With DFT (r2SCAN), we obtain for tetragonal KSrBi2O6 (space group No. 121) an atomic volume of 15.0 Å3/atom.
Calculations on monoclinic CaBN (space group No. 12) with DFT-PBEsol yield a 300 K nanowire resistivity for a square cross section 8 nm on a side of 20.6 uOhm cm.
Calculations on CaRe2O8 (space group I-4) with DFT (r2SCAN) yield an enthalpy of formation of -2.14 eV atom⁻¹.
With r2SCAN+rVV10, we obtain for tetragonal KNaAl2Te4 (space group No. 82) an enthalpy of formation of -0.84 eV atom⁻¹.
Calculations on orthorhombic RbScBrCl2 (space group No. 63) with r2SCAN+rVV10 yield an enthalpy of formation of -2.17 eV atom⁻¹.
With DFT-PBEsol, we obtain for B19 MoPt an average linear CTE at 300 K from full quasi-harmonic PBEsol calculations of 6.9 ppm/K and a PBEsol percentage of the other modes' thermal expansion cancelled at 300 K by phonons that stiffen on expansion of 0.0 %.
Calculations on tetragonal Tl2InTaTe4 (space group No. 121) with r2SCAN, of the electrons alone yield a n_max − n_min of 0.299 and a refractive index (RI) of 3.156.
Calculations on orthorhombic PdGaAl (space group No. 62) with DFT (r2SCAN) yield a crystallographic density D_x of 6.56 g/cc, a formation energy ΔE_cp relative to the most competing phases of 77 meV atom⁻¹, an E_coh of 4.05 eV atom⁻¹ and an electronic DOS g(E_F) of 0.37 per eV per atom.
With r2SCAN with independent particles and HSE06's gap, where absorption reaches 1 per μm, we obtain for orthorhombic BaGeN2 (space group No. 64) (remark: 0.43 eV above the gap) an absorption onset (α = 1 μm⁻¹) of 3.84 eV.
With DFT (r2SCAN), we obtain for Nb2CAs MAX phase a width of the spectral range with hyperbolic behavior of 0.00 eV, a CIELAB chroma of 7, a L* value of 77, an a* of 1, a b* value of 6 and a smallest eigenvalue of the plasma frequency tensor of 4.85 eV.
Calculations on zinc-blende GeSi (space group No. 216) with r2SCAN+rVV10, averaged at 300 K yield an avg. m_h* of 0.25 m0.
With DFT (r2SCAN), we obtain for zinc-blende CdS an enthalpy of formation of -0.81 eV atom⁻¹. Measurements on it find a formation enthalpy of -147.6 kJ/mol, or -0.7651 eV/atom (powder, 298 K, oxide melt drop solution calorimetry).
Calculations on ScGaO3 (space group C2/m) with hybrid DFT (HSE06) yield a calculated minimum direct band gap of 5.33 eV.
Calculations on cubic LuGaTe2 (space group No. 227) with DFT (r2SCAN) yield a net magnetic moment μ of 0.00 Bohr magnetons per atom.
Calculations on rhombohedral Hf2CN (space group No. 166) with r2SCAN, from the optical spectrum yield an ω_p,intra of 6.94 eV.
Calculations on NaAu4Zn2 (space group I4/mmm) with DFT (r2SCAN) yield an enthalpy of formation of -0.29 eV atom⁻¹.
Calculations on cubic PdPbBi (space group No. 198) with r2SCAN+rVV10 yield an atomic volume of 25.5 Å3/atom.
Calculations on trigonal RuCu2Be3 (space group No. 164) with isotropic Eliashberg theory in PBEsol yield a T_c (isotropic Migdal–Eliashberg) of 1.8 K.
Calculations on orthorhombic Mn3BN (space group No. 63) with DFT (r2SCAN) yield a compression modulus of 147 GPa.
With DFT (LDA), we obtain for orthorhombic Mg2Cu (space group No. 62) an atomic volume of 18.3 Å3/atom. As measured, Mg2Cu (Fddd) has a volume of 18.22 Å³/atom (diffraction).
Calculations on monoclinic Ba2CaUO6 (space group No. 14) with DFT (r2SCAN) yield a crystallographic density D_x of 6.58 g/cc, a formation energy ΔE_cp relative to the most competing phases of -52 meV atom⁻¹ and an E_coh of 6.26 eV atom⁻¹.
With DFT (r2SCAN), we obtain for PaCO (space group C2/m) a crystallographic density D_x of 10.78 g/cc, a formation energy ΔE_cp relative to the most competing phases of -39 meV atom⁻¹, an E_coh of 7.76 eV atom⁻¹ and an electronic DOS g(E_F) of 0.26 per eV per atom.
With G₀W₀@r2SCAN, we obtain for tetragonal NaBa2AgO4 (space group No. 139) a calculated direct–fundamental quasiparticle gap difference (G₀W₀, electron–hole interaction neglected) of 0.13 eV.
With DFT (r2SCAN), we obtain for tetragonal NaAlO2 (space group No. 122) an optical dielectric constant of 2.52, a wavenumber of the lowest optical phonon at the Γ point of 145 1/cm, a highest Γ-point phonon frequency including LO–TO splitting of 918 1/cm and an average frequency ω_avg of the polar lattice vibrations of 203 1/cm.